According to LDA, diamond-cubic germanium has an atomic volume of 22.3 Å³ per atom. When it is measured, the volume is 22.63 Å³/atom (diffraction).